beta-bismuth niobate; TPSS (remark: doubtful: it includes the strain energy of another functional's geometry); formation energy -2.05 eV/atom
SnSi3C4 (space group Amm2), -1.6% uniaxial strain along [100]; HSE06@PBE; theoretical smallest direct gap 2.026 eV
LaSiGeTaO8 (space group I-4m2), +1.5% biaxial strain in the (100) plane; GGA-PBE (remark: doubtful); hole mass (harmonic mean over directions) 0.978 m_e
MgCd2O3 (space group P-3m1); GGA-PBEsol; theoretical smallest direct gap 0.610 eV
HfSnTe4 (space group I-4, no. 82), -2.4% biaxial strain parallel to (001); GGA-PBE; volume 39.9 Å³/atom
In4Ga4SSe7 (space group Pm, no. 6), [010] axis strained uniaxially by -2.4%; r2SCAN+rVV10; theoretical band gap 1.10 eV
hexagonal palladium silicide; r2SCAN meta-GGA; volume 14.2 Å³/atom; vs expt.: volume = 13.94 Å³/atom (diffraction)
Y2GeSiO7 (space group Cm, no. 8), +1.5% biaxial strain in (010), no Poisson relaxation; GGA-PBE; mean distance to the nearest neighbour 1.808 Å; shortest distance from Ge to its first shell of neighbours 1.767 Å; longest distance from Ge to its first shell of neighbours 1.778 Å
PbSi2C2Sn (space group P3m1, no. 156), -0.75% biaxial strain parallel to (0001); rev-vdW-DF2; volume 16.6 Å³/atom
Mo4Se7S, two-dimensional structure, ε_biax = +1% in plane; HSE06@PBE (remark: doubtful); electron affinity 3.45 eV
Sb4Se5S, sheet, -0.8% uniaxial strain in its plane, at right angles to a shortest lattice vector; PBE0@PBE; ionization energy 6.37 eV
NiAs-type chromium monotelluride, [11-20] axis strained uniaxially by +1%; GGA-PBEsol; net magnetic moment 1.70 μB/atom; vs expt.: unstrained CrTe (B8_1 (NiAs type), P63/mmc): saturation moment per atom = 1.23 μB (given as 2S)
CdZnAl4O8 (space group F-43m), +4.5% uniaxial strain along [110]; GGA-PBE; volume 10.5 Å³/atom
CdZn3O4 (space group R3m, no. 160); GGA-PBEsol; volume 12.8 Å³/atom
wurtzite gallium antimonide (space group P6_3mc, no. 186), [0001] axis strained uniaxially by -0.5%; MACE-MPA-0+D3(BJ) (machine-learned potential); lowest optical phonon at the zone centre (negative if imaginary) 44.76 cm⁻¹
TiTaW2 (space group Pmmm, no. 47); LAK; theoretical band gap 0.00 eV
Sr2Ca2Sb2O (space group Imm2, no. 44); r2SCAN meta-GGA; bulk modulus 44 GPa
Sn4Si4C5Ge3 (space group P3m1, no. 156), +2.4% biaxial strain parallel to (0001); rev-vdW-DF2; lattice constant a 3.530 Å; lattice constant c 26.80 Å; density 4.969 g/cm³; mean distance to the nearest neighbour 2.119 Å; shortest distance from Sn to its first shell of neighbours 2.157 Å; longest distance from Sn to its first shell of neighbours 2.383 Å
MgZnO2 (space group Cm, no. 8); HSE06@PBE; theoretical band gap 3.87 eV; vs expt.: Mg0.5Zn0.5O (alloy): band gap = 4.5 eV (film)
TaNbN2 (space group Imm2); GGA-PBE; volume 10.9 Å³/atom
SnGeO2, two-dimensional structure; DFT-LDA (remark: doubtful: it relaxed to a cell whose proportions differ from the given one's by over 8%); ionization energy 5.54 eV
LaRh2InPb (space group I4mm, no. 107); MACE-MPA-0 (machine-learned potential); bulk modulus 79 GPa
Ga4AlSb5 (space group Imm2); GGA-PBE; lattice constant a 4.407 Å; lattice constant b 21.99 Å; lattice constant c 6.211 Å; density 5.047 g/cm³; mean distance to the nearest neighbour 2.692 Å
ScVSi2 (space group Pmma); GGA-PBE; density of states within about 0.2 eV of the Fermi level 0.882 states/eV per atom
CdTeMoO6 (space group P-421m), -3% biaxial strain in the (001) plane; GLLB-SC; theoretical smallest direct gap 4.561 eV; vs expt.: unstrained CdTeMoO6 (tetragonal, P-421m): band gap = 3.59 eV
In2Ga3P2As3 (space group Imm2, no. 44), [001] axis strained uniaxially by -1.5%; r2SCAN meta-GGA; theoretical smallest direct gap 0.833 eV
ScPb2SbO6 (space group Imm2, no. 44), -1.6% biaxial strain parallel to (100); GGA-PBE; volume 13.6 Å³/atom
Sr2GaTaN4 (space group P4mm, no. 99); revPBE; theoretical band gap 0.91 eV
BN (boron nitride) (space group P6_3/mmc, no. 194), starting prototype: NiAs; GFN1-xTB (tight binding); volume 5.6 Å³/atom; vs expt.: BN (F-43m): volume = 5.91 Å³/atom (diffraction)
TiSeTe (space group P-3m1, no. 164); GGA-PBE (remark: doubtful: it includes the strain energy of another functional's geometry); formation energy -0.81 eV/atom
AlInN2 (space group R3m, no. 160); GGA-PBEsol; volume 12.9 Å³/atom
LuGaAl2S6 (space group R3, no. 146); GGA-PBE; volume 19.5 Å³/atom